First-principles data

HfO2: monoclinic HfO2 with 1 C and 4 H added, in charge state +2, structure a8e398 was studied in our DFT code (PBEsol), where its E_rel (start = 0) equals -4.99 eV.
Zr9Pb2C8 (space group R-3m) was studied in r2SCAN+rVV10, where its volume equals 14.9 Å³/atom.
Within our DFT code (r2SCAN), CH₃/Si(111) under +0.5% strain is found to have an IE of 3.85 eV.
Within r2SCAN+rVV10, Na4OI2 (space group I4/mmm) is found to have a magnetic moment of 0.00 Bohr magnetons per atom.
Within PBEsol against the same structure, cubic Laves phase ZrIr₂ (compare: structure) is found to have a PBEsol energy above the lower-energy polymorph reported for this attempt of 108 meV atom⁻¹.
cadmium-doped GaSe (10^18 cm⁻³) codoped with oxygen (10^16 cm⁻³) and grown at T = 575 °C with anion share 1 was studied in VASP (PBEsol with hybrid band edges), where its decimal logarithm of the hole number density per cubic centimetre equals 16.31, its acceptor binding energy equals 0.177 eV, its log₁₀(compensating charge density/cm⁻³) equals 17.52 and its dopant chemical potential relative to saturation equals 0.461 eV.
Rh₆SiAsP (space group I4mm) was studied in DFT (PBEsol), where its volume equals 14.4 Å³/atom.
Within vdW-DF-cx, Tl₂PtSe₄ (space group I4/m) is found to have a theoretical electronic band gap of 0.00 eV.
Li₈HgCd₃Cl₁₆ (space group Pm) was studied in hybrid DFT (HSE06), where its theoretical minimum direct band gap equals 3.24 eV.
Th₂Pd (space group I4/mcm) was studied in DFT (PBE), where its volume equals 26.8 Å³/atom. Measurements on it find a volume of 26.55 Å³/atom (diffraction).
Within DFT (r2SCAN), GeO (space group P2₁/c) is found to have a theoretical minimum direct band gap of 2.29 eV.
NaErSe₂ (space group R3̄m) was studied in DFT (r2SCAN) (remark: 4f moments left out), where its magnetic moment equals 0.00 Bohr magnetons per atom.
Within r2SCAN+rVV10, cubic perovskite CsSnBr₃ is found to have a density of 4.24 g/cc, a decomposition energy ΔEd (compound minus competing phases) of 6 meV atom⁻¹ and an atomisation energy per atom of 3.09 eV per atom.
Within PBE-D3(BJ), SiO₂-LAU at T = 235 K and p = 1 bar is found to have a lattice energy relative to the quartz form of 11.5 kJ/mol per T.
Within DFT (r2SCAN), the (11-1) surface of beta-TaON (space group P21/c) is found to have an E_surf of 1.44 J m-2.
Within hybrid DFT (HSE06), Sr₃O(OH)₄ (space group R3̄m) is found to have a theoretical minimum direct band gap of 5.02 eV.
Within r2SCAN+rVV10, BiScGeTe₄ (space group P2₁/m) is found to have a sliding barrier ΔE_slide of 8.99 meV/Å² and a sliding energy barrier (higher value if there are two interlayer gaps) of 8.99 meV/Å².
SrY₂O₄ (space group Fd3̄m) was studied in DFT (r2SCAN), where its magnetic moment equals 0.00 Bohr magnetons per atom.
the ErScIr₂(110) surface (space group Fm3̄m) was studied in PET-MAD (on structures that it relaxed, not DFT), where its N₂ dissociation barrier starting from the gas-phase molecule, with energies and relaxed structures from a machine-learned interatomic potential equals 0.36 eV and its MLIP activation barrier Ea for dissociation of adsorbed N₂ at MLIP-optimized geometries equals 1.12 eV.
Si: the Si(001) surface with 3 Ge and 2 H added, and 1 Si removed, structure e21c48 was studied in our DFT code (PBEsol), where its E_rel (start = 0) equals 0.11 eV.
Cu₂ZrGeS₄ (space group Pm) was studied in DFT (r2SCAN), where its density equals 4.68 g/cc.
Within DFT (r2SCAN), cubic Cs3AlF6 (space group Fm-3m) is found to have a density of 4.51 g/cc, a decomposition energy ΔEd (compound minus competing phases) of 9 meV atom⁻¹ and an atomisation energy per atom of 4.50 eV per atom.
Bi2UO6 (space group Immm) was studied in DFT (r2SCAN), where its formation energy from the elements equals -2.18 eV per atom.
−2% strained Pd(111) at 200 °C was studied in RPBE adsorption energies and vibrations in a desorption rate by detailed balance, where its T_desorption equals 478 K.